Simulation summary

FeCu2Ga3 (space group P4/mmm) was studied in r2SCAN (remark: without LO-TO splitting), where its ω_max(Γ) equals 246 1/cm. CClN (space group Pmmn) (at a pressure of 3 GPa) was studied in rVV10 (remark: without LO-TO splitting), where its ω_max(Γ) equals 2232 1/cm. In experiments on CClN (Pmmn) at ambient pressure, the highest zone-centre phonon is 2210 cm⁻¹ (polycrystal, 78 K, Raman). PbWF6 (space group I4/m) was studied in MACE-MPA-0 (machine-learned potential) (remark: doubtful; without LO-TO splitting), where its ω_max(Γ) equals 544 1/cm. Within PET-OMAD-S+D3(BJ) (machine-learned potential), XeF4 (space group I4/m) (at a pressure of 8 GPa) (remark: without LO-TO splitting) is found to have an ω_max(Γ) of 537 1/cm. Within PBEsol, Li2PbF6 (space group R3) (remark: without LO-TO splitting) is found to have an ω_max(Γ) of 502 1/cm. Within r2SCAN, SrGa2 (space group P6/mmm) (+3% uniaxial strain along [1-100]) (remark: without LO-TO splitting) is found to have an ω_max(Γ) of 214 1/cm. Within HSE06+D3(BJ), C2H8IN (space group C2/m) (at 1.5 GPa) (remark: without LO-TO splitting) is found to have an ω_max(Γ) of 3188 1/cm. Within SevenNet-0+D3(BJ) (machine-learned potential), C6H8FNS2 (space group P41) (remark: without LO-TO splitting) is found to have an ω_max(Γ) of 3282 1/cm. Within optB88-vdW, ordered In0.5Al0.5Se (space group R-3m) (remark: without LO-TO splitting) is found to have an ω_max(Γ) of 327 1/cm. Within PBEsol, KGeP (space group R3m) (remark: without LO-TO splitting) is found to have an ω_max(Γ) of 353 1/cm. Within MACE-MPA-0 (machine-learned potential), CaZnTi4O8 (space group Amm2) (remark: without LO-TO splitting) is found to have an ω_max(Γ) of 520 1/cm. WRu8 (space group I4/mmm) was studied in PET-OMat-S (machine-learned potential) (remark: without LO-TO splitting), where its ω_max(Γ) equals 220 1/cm. Within r2SCAN+D3(BJ), C5H5NSe3 (space group P-1) (remark: without LO-TO splitting) is found to have an ω_max(Γ) of 3156 1/cm. Pd5Sn (space group Pmmn) was studied in PBEsol (remark: without LO-TO splitting), where its ω_max(Γ) equals 213 1/cm. Within LDA, PbZnTe2 (space group R3m) (+2% (0001) biaxial strain) (remark: without LO-TO splitting) is found to have an ω_max(Γ) of 208 1/cm. ScZr2Ag3Al3 (space group Amm2) was studied in PET-MAD-S 1.6 (machine-learned potential) (remark: without LO-TO splitting), where its ω_max(Γ) equals 310 1/cm.